| Formula | Symmetry | System | Method | Remark | Result | experiment |
|---|---|---|---|---|---|---|
| Sc6InBi2S3 | C2/m | - | vdW-DF3-opt2 | - | average volume per atom 21.1 Å3/atom | - |
| Pb2MgSSe2 | Imm2, No. 44 | uniaxial [100] strain of +1.5% | TM | - | strain energy per atom 1.163 meV/atom; uniaxial stress (tension positive) 1.011 GPa | - |
| InAl3Sb2As2 | Cm, No. 8 | +1.6% biaxial strain in (010), no Poisson relaxation | DFT (PBEsol) | - | lowest ω_opt(Γ) (< 0 if imaginary) 39.24 cm⁻¹ | - |
| KCuTe | P63/mmc, No. 194 | - | PET-OMat-S+D3(BJ) (machine-learned potential) | - | average volume per atom 27.5 Å3/atom | volume 28.57 Å³/atom (diffraction) |
| AlRhF6 | R-3, No. 148 | - | vdW-DF | - | average volume per atom 11.8 Å3/atom | - |
| S | Cmme | at 2 GPa | rVV10 | - | average volume per atom 22.4 Å3/atom | S (Fddd) at ambient pressure: volume 25.32 Å³/atom (diffraction) |
| SrLaAg2Ga2 | P-3m1, No. 164 | uniaxial strain ∥ [11-20]: +2.4%, transverse dimensions constant | r2SCAN meta-GGA | doubtful: the k-mesh, or the interpolation on it, may be too coarse | strain energy per atom 3.679 meV/atom; uniaxial stress (tension positive) 1.842 GPa | - |
| Y3Co2Ni | P4/mmm | - | SevenNet-0 (machine-learned potential) | - | average volume per atom 19.1 Å3/atom | - |
| NaBeP | P-6m2 | - | HLE17 | - | hole effective mass (harmonic mean over directions) 0.729 m_0 | - |
| InCrO2 | R-3m, No. 166 | under biaxial strain of +0.5% in the (11-20) plane | HLE17 | - | density of electronic states g(E) within roughly 0.2 eV on either side of the Fermi level 0.077 states/eV per atom; spin polarization P close to the Fermi level 17.82 %; maximum site-projected spin moment 3.065 μ_B | - |
| ordered In0.8Al0.2N | R3m, No. 160 | uniaxial [1-100] strain of -3% | PET-OMat-S (machine-learned potential) | without LO-TO splitting | top zone-centre optical mode 724 cm⁻¹ | - |
| Ga4Se3S | P63mc | - | rVV10 | - | incompressibility 32 GPa | - |
| Pb2CdSnSe4 | R3m, No. 160 | - | SCAN+rVV10 | - | ΔHf -0.51 eV per atom | - |
| Cs3AsS3 | R3m, No. 160 | - | PET-MAD-S 1.6+D3(BJ) (machine-learned potential) | - | stiffness matrix element C44 9.34 GPa; Poisson's ratio (Voigt–Reuss–Hill average) 0.288; polycrystalline longitudinal sound velocity 2.631 km/s; polycrystalline transverse sound velocity 1.435 km/s; Debye temperature from elastic constants 146.8 K | - |
| TaNb2Pd3 | P4/mmm | - | MACE-MPA-0 (machine-learned potential) | - | lowest ω_opt(Γ) (< 0 if imaginary) 67.28 cm⁻¹ | - |
| Al4PAs2Sb | R3m, No. 160 | uniaxial [0001] strain of +1% | DFT-LDA | - | average volume per atom 23.5 Å3/atom | - |
| BeNa2SnS4 | I-4, No. 82 | - | DFT (PBEsol) | - | ΔHf -0.90 eV per atom | - |
| ZrSe3 | P21/m | +2% uniaxial strain along [010], other dimensions held | GFN1-xTB (tight binding) | without LO-TO splitting | top zone-centre optical mode 243 cm⁻¹ | unstrained ZrSe3 (monoclinic quasi-1D ZrSe3, P21/m): highest zone-centre phonon 300 cm⁻¹ (Raman scattering) |
| Al4N2PAs | P3m1 | - | r²SCAN-L | - | density of electronic states g(E) within roughly 0.2 eV on either side of the Fermi level 0.051 states/eV per atom | - |
| ZrRhSb | F-43m, No. 216 | - | MS0 | - | average volume per atom 20.5 Å3/atom | - |
| Sc2S2Se | Immm, No. 71 | - | rev-vdW-DF2 | - | ΔHf -2.04 eV per atom | - |
| Y2Ag3 | I4/mmm, No. 139 | - | DFT-LDA | - | density of electronic states g(E) within roughly 0.2 eV on either side of the Fermi level 0.650 states/eV per atom | - |
| Rb4K2Au4BrCl | Imm2, No. 44 | - | r²SCAN+D4 | - | mean electronic dielectric constant ε∞ 4.412; directionally averaged long-wavelength refractive index 2.100 | - |
| Pt4Ag3 | I4/mmm, No. 139 | - | PET-OMat-S (machine-learned potential) | - | incompressibility 158 GPa | - |
| Ti3AlN2 MAX phase | - | - | r²SCAN+D3(BJ) | - | density of electronic states g(E) within roughly 0.4 eV on either side of the Fermi level 0.433 states/eV per atom | - |
| CsRb3K2As2 | P3m1, No. 156 | at 1 gigapascals | PET-OMAD-S (machine-learned potential) | - | average volume per atom 37.6 Å3/atom | - |
| NbNiGa | F-43m, No. 216 | - | DFT-LDA | - | average volume per atom 14.9 Å3/atom | - |
| Nb2BC | Amm2, No. 38 | - | r2SCAN meta-GGA | - | ΔHf -0.40 eV per atom | - |
| La2AlGe | Amm2 | - | HSE06 hybrid DFT | - | lowest ω_opt(Γ) (< 0 if imaginary) 95.01 cm⁻¹ | - |
| orthorhombic PdGe | - | - | rSCAN | - | density of electronic states g(E) within roughly 0.4 eV on either side of the Fermi level 0.261 states/eV per atom | - |
| BaPt2Ga2 | I4/mmm, No. 139 | lattice parameters set to BaAu2Ga2 values | HSEsol | - | calculated bandgap energy 0.00 eV | - |
| SiN3Cl | P21/m, No. 11 | - | PBE0 | - | calculated bandgap energy 3.59 eV | - |